Calculated properties

## orthorhombic TiMoN$_2$ (Pmm2)
r²SCAN results
atomic volume: 10 Å³ per atom

## ZrSi2-type hafnium disilicide
SevenNet-l3i5 (machine-learned potential) results
atomic volume: 16 Å³ per atom
expt.: volume = 16.23 Å³/atom (diffraction)